At the r2SCAN level, the (110) surface of AcRhN (space group P4/mmm) shows a work function Φ of 2.72 eV.

At the r2SCAN+rVV10 level, orthorhombic SnSiO4 (space group Cmcm, no. 63) shows a net magnetization of 0.00 Bohr magnetons per atom.

According to r2SCAN+rVV10, SrSnAs2 (space group R-3m) has a net magnetization of 0.00 Bohr magnetons per atom.

At the r2SCAN+rVV10 level, the (001) surface of Ca3La8N9H2 (space group C2/m) (another cut) shows a specific surface energy of 0.90 J/m2.

At the r2SCAN level, triclinic K3Na2AlO4 (space group P1, no. 1) shows an atomic volume of 16.2 Å^3/atom.

At the r2SCAN level, rhombohedral Mo9Ge (space group R-3m, no. 166) shows a heat of formation of 0.00 eV per atom.

At the r2SCAN+rVV10 level, orthorhombic TlCuBeSe2 (space group Pmc21, no. 26) shows a heat of formation of -0.42 eV per atom.

At the HSE06, with the vacuum from r2SCAN+rVV10 level, the monoclinic AuOF(100) surface (space group C2/c, no. 15) shows an ionisation energy (IE) of the most stable crystal face calculated with HSE06 of 9.61 eV and an EA (HSE06) of 7.01 eV.

According to HSE06, trigonal NaYCdF6 (space group P3, no. 143) has a calculated bandgap of 7.55 eV.

According to DD-RSH-CAM with spin-orbit coupling, rhombohedral PbCdBr3 (space group R-3, no. 148) has a calculated excess of the smallest direct bandgap over the fundamental bandgap at the DD-RSH-CAM level of 0.06 eV.

According to r2SCAN+rVV10, CdBrCl (space group P21/c) has a density of 4.70 g/cm³ and an energy of cohesion of 2.61 eV per atom.

According to HSE06, MgCdP2O7 (space group P21/c) has a calculated min. direct gap of 5.59 eV and a density of 3.85 g/cm³.

According to r2SCAN+rVV10, the ThSi2-type ytterbium disilicide(112) surface has a specific surface energy of 0.94 J/m2.

At the PBE level, the hexagonal molybdenum phosphide(20-21) surface shows a specific surface energy of 2.09 J/m2.

According to r2SCAN, 50% GaSb-alloyed AlSb:Zn (N_Zn = 10^17.6 cm⁻³, T_growth = 500 °C, anion share = 0.27) (remark: in holes, at the solubility limit) has a log10 doping limit (cm⁻³) of 20.13.

At the HSE06 level, rhombohedral FrSbO3 (space group R-3, no. 148) shows a calculated min. direct gap of 4.16 eV.

According to HSE06+D3, rhombohedral AlSbO3 (space group R-3, no. 148) has a net magnetization of 0.00 Bohr magnetons per atom.

At the PBEsol level, orthorhombic NdIrGe2 (space group Immm, no. 71) (remark: 4f moments left out) shows a net magnetization of 0.00 Bohr magnetons per atom.

According to PBE, cubic LiPt (space group Pm-3m, no. 221) has an atomic volume of 12.9 Å^3/atom. When LiPt (P-6m2) is measured, the volume is 13.62 Å³/atom (diffraction).

At the PBEsol level, HfO2: polar orthorhombic HfO2 with 1 N, 1 Zr and 1 H added, and 1 Hf and 1 O removed, structure c3066c shows a ΔE vs. initial structure of 0.03 eV.

According to HSE06, with the vacuum from r2SCAN+rVV10, the rhombohedral germanium telluride(01-15) surface has an ionization energy I from DFT-HSE06 of 4.71 eV and an EA (HSE06) of 3.93 eV. In experiments on GeTe (R3m), the electron affinity is 4.2 eV (2e+20 carriers per cm³, from Al-Al2O3-GeTe junction, tunnelling).

According to r2SCAN+rVV10, tetragonal MgZnTe2 (space group I-42d, no. 122) has a heat of formation of -0.77 eV per atom.

At the r2SCAN+rVV10 level, the tetragonal LaAuSb2(100) surface (space group P4/nmm, no. 129) shows a specific surface energy of 0.99 J/m2.

At the B3LYP-D3(BJ) energies with OrbMol vibrations in transition-state theory level, MeOBCl2 at a temperature of 150 °C shows a log10 of the oxide selectivity of -6.38.